SevenNet-0 (machine-learned potential) predicts that SrPbTi₂O₆ (strontium lead titanium oxide) (No. 225) (remark: doubtful: the cell and its end members may not have kept one structure) has a mixing energy relative to SrTiO₃ and PbTiO₃ in the Pm3̄m structure of 0.124 meV per atom. PBE+D3(BJ) predicts that a P_{S} center in demicheleite-(I) (BiSI) (1 out of 8) has an a-axis length of 8.426 Å, a length of lattice vector b of 4.161 Å, a c lattice constant of 10.21 Å, an average bond length at the dopant site (3 nearest neighbors) of 2.709 Å and a per-atom volume change ΔV/V_0 of 0.095 %. In the lab, GaP (F-43m) shows a volume of 20.24 Å³/atom (diffraction). PET-MAD-S 1.6 (machine-learned potential) predicts that cubic GaP has a volume per atom of 20.2 Å³ per atom. DFT-PBE gives the (111) delta-TiH₂ surface (No. 225) (7.7 Å thin film) a surface energy γ of 1.30 J m⁻². DFT-PBE predicts that TiWN (titanium tungsten nitride) (No. 156) has a volume per atom of 12.3 Å³ per atom. rev-vdW-DF2 gives a 2D sheet of ordered SnS₀.₅Se₀.₅ (No. 26) (N = 2 layers) an orientationally averaged effective hole mass (harmonic average) of 0.289 m_0. DFT-PBE gives the (112̄0) WSiC₂ surface (No. 160) (7.8 Å thin film) a mean nearest-neighbour (NN) spacing of 1.897 Å, a slab thickness d between the centres of the outermost atoms of 6.526 Å and a minimum distance between any two atoms of 1.807 Å. DFT-PBE gives the (100) ordered Hf₀.₅Zr₀.₅O₂ surface (No. 65) (6.9 Å thin film) an IP of 7.31 eV. DFT-PBEsol gives a V_{O}⁰ center in KYOS (No. 25) (32-atom supercell) a largest displacement magnitude among host-lattice atoms of 0.216 Å. DFT (LDA) gives ordered Sc₀.₅In₀.₅N (No. 123) a volume per atom of 11.7 Å³ per atom. DFT (LDA) gives a sheet of BN (P-6m2) (4 layers) a cleavage energy of 0.34 J m⁻². Experimentally, BiPd (P63/mmc) has a volume of 22.04 Å³/atom (diffraction). PET-MAD-S 1.6 (machine-learned potential) gives the Bi-Pd compound BiPd (No. 194) a volume per atom of 22.6 Å³ per atom. DFT (LDA) gives a sheet of Hf3TiS8 (P-3m1) (1 layer) an IP of 6.35 eV. MS2 gives the (100) surface of ZrPtGe2 (Pmn21) (4.1 Å film) (remark: doubtful: it includes the strain energy of another functional's geometry) a surface energy γ of 1.36 J m⁻². Experimentally, SiO2 (amorphous) has an electron affinity of 0.9 eV (300 K, approximate). DFT (LDA) gives the (001) alpha-cristobalite SiO₂ surface (No. 96) (5.2 Å thin film) an electron affinity χ of 4.54 eV. LAK gives a (010)-oriented surface of Sr₃P₄ (strontium phosphide) (No. 43) (12.9 Å thin film) an electron affinity χ of 2.16 eV.